First-principles data

compound; symmetry; case; method; remark; result; measured
Bi₂S₃; -; 2D sheet; revPBE+D3; -; electron affinity 5.14 eV; -
SnReS₃Se; P3m1; -; MS2; -; magnetic moment 0.19 μB/atom; -
ordered NaTa₀.₅Nb₀.₅O₃; P4/m; -; PBEsol; doubtful; hole mass (harmonic mean over directions) 1.646 m_e; -
AuBi2; P6/mmm; -; SevenNet-l3i5 (machine-learned potential); -; volume 28.5 Å³/atom; -
SiS₂; P6₂22; -; PBEsol; -; volume 26.0 Å³/atom; SiS2 (I-42d): volume = 21.34 Å³/atom (diffraction)
CsSnClI₂; Pmmm; -; PBEsol; -; "hole mass (harmonic mean over directions) 0.323 m_e; shear modulus (Hill average) 7.36 GPa; Young's modulus (Hill average) 19.53 GPa; Poisson's ratio (Hill average) 0.327; longitudinal speed of sound in a polycrystal 2.544 km/s"; -
NbW₂Mo₂; Fmmm; -1% uniaxial strain along [100]; PET-MAD-S 1.6 (machine-learned potential); -; "energy relative to the unstrained cell 1.266 meV/atom; uniaxial stress, positive in tension -2.501 GPa"; -
ordered Mg₀.₇₅Zn₀.₂₅O; R3̄m; -; PBEsol; -; bulk modulus 165 GPa; -
Cd₃Ga₂O₆; R3m; -; LDA; -; formation energy -1.68 eV/atom; -
Hf2Se3S; -; sheet, +1.6% uniaxial strain along a shortest lattice vector, other dimensions held; PBEsol; -; "mean distance to the nearest neighbour 2.594 Å; height between the outermost atoms 3.163 Å; shortest distance from Se to its first shell of neighbours 2.654 Å; longest distance from Se to its first shell of neighbours 2.680 Å"; -
BaMnSb₂; I4/mmm; -; PBEsol; -; largest spin moment on one atom 3.645 μB; ordered moment = 3.95 μB (for Mn, at 4 K, by neutron diffraction, on a single crystal)
ordered Ba₀.₅Sr₀.₅ZrO₃; Cmcm; +1.6% biaxial strain in the (001) plane; r²SCAN; doubtful; hole mass (harmonic mean over directions) 3.184 m_e; -